KRu4O8 (I4/m): theory against experiment

Volume: calculated: PET-OMat-S (machine-learned potential) 12.19 Å³/atom; r2SCAN 11.82 Å³/atom; PBE 12.03 Å³/atom | measured: 11.72 Å³/atom (diffraction); 11.75 Å³/atom (diffraction)
Lattice constant a: calculated: PBE 9.94 Å | measured: 9.866 Å (diffraction)
Lattice constant c: calculated: PBE 3.165 Å | measured: 3.135 Å (powder, X-ray diffraction); 3.131 Å (diffraction); 3.127 Å (diffraction)